Ga8Te3Se5 [No. 156], (0001)-plane biaxial strain: +1.5% by HSE06@PBE -> calculated energy band gap 0.74 eV
Au3AgPd4V4 [No. 5], (001)-plane biaxial strain: -1% by r2SCAN (remark: doubtful) -> V/N 15.2 Å3/atom
KGdTe4 [P4/nbm] by PBEsol -> cell parameter a 6.746 Å, c lattice constant 8.772 Å, crystal density 5.879 g cm⁻³, average distance from each atom to its closest neighbor 3.007 Å; vs measured: a = 6.843, c = 8.676 Å (diffraction)
GaIn3P2Sb2 [No. 38] by MACE-MPA-0 (machine-learned potential) -> B0 50 GPa